PET-OMat-S (machine-learned potential) predicts that cubic Al1 Pt1 W6 in #200 has a volume of 16 Å³/atom.
PET-OMAD-S (machine-learned potential) gives FeSi-type CoGe a volume of 12 Å³/atom.
PET-OMat-S (machine-learned potential) gives NaMnBi in P4/nmm (-0.75% biaxial strain in the (110) plane) a volume of 27 Å³/atom.
SCAN gives rock-salt ScN (-2.25% biaxial strain in the (001) plane) a volume of 11 Å³/atom. As measured, unstrained ScN (Fm-3m) has a volume of 10.94 Å³/atom (diffraction).
DFT-PBE gives orthorhombic Bi2 Br1 Cl1 O4 Sr2 in #38 (-0.75% biaxial strain in the (001) plane) a volume of 21 Å³/atom.
PET-OMat-S+D3(BJ) (machine-learned potential) predicts that wurtzite GaSb in P63mc has a volume of 29 Å³/atom.
DFT-PBEsol gives NbTaCSi in R3m a volume of 14 Å³/atom.
PBE+D3(BJ) predicts that ZrSe3 in P21/m (+2% uniaxial strain along [010]) has a volume of 23 Å³/atom. Experiment gives unstrained ZrSe3 (P21/m) a volume of 23.74 Å³/atom (diffraction).